Calculated properties

Sr₂HfSnO₆ (strontium hafnium tin oxide) (P4/mmm, tetragonal) | GGA-PBEsol | unit cell dimension a 4.087 angstrom | c-axis length 8.118 angstrom | crystal density 6.960 g/cm^3 | avg. NN distance rNN 2.201 angstrom
cubic SrTiO₃ (Pm3̄m, cubic), +2% uniaxial strain along [110] | GGA-PBEsol | V/N 12.0 Å3/atom [experiment: unstrained SrTiO3 (Pm-3m): volume = 11.85 Å³/atom (diffraction)]
MnCoPd2 (Pmmm) | LDA | theoretical bandgap energy 0.00 eV
Al₃P₂As (P3m1, trigonal), -1.2% biaxial strain in the (0001) plane | GGA-PBEsol | V/N 20.9 Å3/atom
hedenbergite (CaFeSi₂O₆) | PBE+U | ΔHf -3.02 eV/atom [experiment: formation enthalpy = -2849.2 kJ/mol (hedenbergite, 298 K)]
Al₃PAsSb (P3m1, trigonal) | PET-MAD-S 1.6 (machine-learned potential) | stiffness matrix element C44 33.41 GPa | Poisson's ratio from the Hill-averaged bulk and shear moduli 0.265 | Vickers hardness predicted by an empirical model 5.416 GPa | longitudinal sound velocity vl (polycrystalline) 5.635 km s⁻¹ | isotropic aggregate VS 3.186 km s⁻¹ | Debye temperature from elastic constants 364.9 K
Ga₂Te₂ClI, nanosheet | PW91 (remark: doubtful) | IP 5.76 eV
intermetallic Fe₃Co₄PtPd₄ (Pmm2, orthorhombic), -0.75% biaxial strain in the (010) plane | r²SCAN | density of electronic states g(E) within roughly 0.4 eV on either side of the Fermi level 0.593 states/eV per atom | degree of spin polarisation around EF -51.03 % | maximum site-projected spin moment 3.262 Bohr magnetons